Computed values

formula; symmetry; case; theory; average volume per atom [A^3/atom]; experimental value
trigonal Al3Si4Sb3; P3; -; r²SCAN+rVV10; 25.5; -
NaCo2F6; P312; -; r²SCAN+U; 11.6; -
orthorhombic Li8Ti9C79; Cmmm; -; r2SCAN; 9.6; -
Rh2RuTe6; Cm; -; r²SCAN+rVV10; 23.7; -
cubic Cs7LiSi8; Pa-3; -; r2SCAN; 37.8; -
ScTiMn4; R3m; -; r2SCAN; 15.6; -
CaAg2WS4; P-1; -; r2SCAN; 20.8; -
BaY3InSi2; I4mm; -; r2SCAN; 30.7; -
V2MoC3; P63/mmc; -; r2SCAN; 9.5; -
trigonal KNaSiF6; P321; -; r2SCAN; 14.6; KNaSiF6 (Pnma): volume 13.94 Å³/atom (diffraction)
Zn2AuSbO6; I212121; -; r²SCAN+rVV10; 11.8; -
orthorhombic InAlSe2S; Pnma; -; r²SCAN+rVV10; 26.1; -
tetragonal Si9CO20; I-4; -; PBE0; 14.0; -
LaMg3N3; P2/c; -; r2SCAN; 13.9; -
La2MoO5; Pnma; -; r2SCAN; 16.0; -
monoclinic Tm2GeTe4; P2/c; -; r²SCAN+rVV10; 31.4; -
triclinic SrNbWTe5; P-1; -; r2SCAN; 30.3; -
triclinic Si2S5; P-1; -; r²SCAN+rVV10; 24.9; -
monoclinic CdSnSb2; P2_1/c; -; r²SCAN+rVV10; 32.0; -
CoBTe3; P-3; -; r²SCAN+rVV10; 23.0; -
triclinic ZnGa2O2; P-1; -; r2SCAN; 14.3; -
MgGa2TiO6; Pna21; -; r2SCAN; 10.3; -
trigonal SnSiTe3; P-31m; -; r²SCAN+rVV10; 31.5; -
monoclinic La3As4; P2_1/m; -; r²SCAN+rVV10; 27.8; -
monoclinic LaYHfSe5; P2_1/c; -; r²SCAN+rVV10; 23.8; -
Sc4B3Bi; Cm; -; r2SCAN; 17.1; -
orthorhombic Cu3WO5; Aem2; -; r²SCAN+U; 13.3; -
triclinic La3Sc7Ge8; P-1; ISPIN = 1; r2SCAN; 22.1; -
orthorhombic BaFe2O4; Cmc2_1; -; r2SCAN; 15.4; volume 15.40 Å³/atom (diffraction)
tetragonal CuNiCoSnS4; P-42_1m; -; r²SCAN+rVV10; 18.8; -
monoclinic BiNbO3; P2_1; -; r²SCAN+rVV10; 15.8; -
orthorhombic MnFeRu2; Ama2; -; PBEsol; 12.0; -